Calculated properties

When WGeSi in I4mm is calculated with DFT-PBE, the density of states within about 0.4 eV of the Fermi level is 0.192 states/eV per atom.
When Al substituting for Si (site 2 of 2) in 4H-SiC in P63mc (1 in 16) is calculated with r2SCAN+D3(BJ) (remark: doubtful: it includes the strain energy of another functional's geometry), the substitution energy is 1.76 eV.
We ran DFT-HSE06 on neutral antisite indium on the aluminum sublattice (site 2 of 3) in ordered In0.5Al1.5O3 in Cm (simulation box of 30 atoms) and found that its calculated widest gap near the Fermi level is 4.635 eV and its calculated gap between filled and empty levels is 4.635 eV.
When a neutral hafnium vacancy in ordered Hf0.4Zr0.6N in C2/m (simulation box of 30 atoms) is calculated with DFT-r2SCAN, the mean outward shift of the defect site's first shell of neighbours is 0.131 Å and the largest shift of a host atom is 0.144 Å.
When the (110) surface of chalcopyrite CuInSe2 in I-42d (10.2 Å film) is calculated with DFT-PBE, the calculated smallest direct gap is 0.568 eV. When bulk CuInSe2 (chalcopyrite, I-42d) is measured, the band gap is 1.04 eV.
We ran PET-OMAD-S (machine-learned potential) on the (110) facet of yttrium scandium nitride (YSc2N3) in I4/mmm (4.6 Å thick) and found that its surface energy is 1.11 J/m².
We ran PBE+D3(BJ) on a nanosheet of SnSSe in P3m1 (thickness of 3 layers) and found that its cleavage energy is 0.37 J/m².
When Pb3S2Se in I4/mmm is calculated with AM05, the calculated widest gap near the Fermi level is 0.215 eV and the calculated gap between filled and empty levels is 0.215 eV.
We ran RPBE on a (11-20)-oriented ordered Hg0.5Zn0.5Te surface in R3m (6.7 Å thick) and found that its ionization potential is 5.03 eV.
We ran vdW-DF-cx on ZrNCl in R-3m and found that its volume is 17.3 Å³ per atom. In the lab, it shows a volume of 17.29 Å³/atom (diffraction).
When a nanosheet of HfSTe is calculated with DFT-PBE (remark: doubtful), the work function is 4.77 eV.
We ran DFT-PBEsol on a neutral tantalum vacancy in WTaSi2C4 in P3m1 (simulation box of 32 atoms) and found that its density of states within about 0.4 eV of the Fermi level is 0.311 states/eV per atom.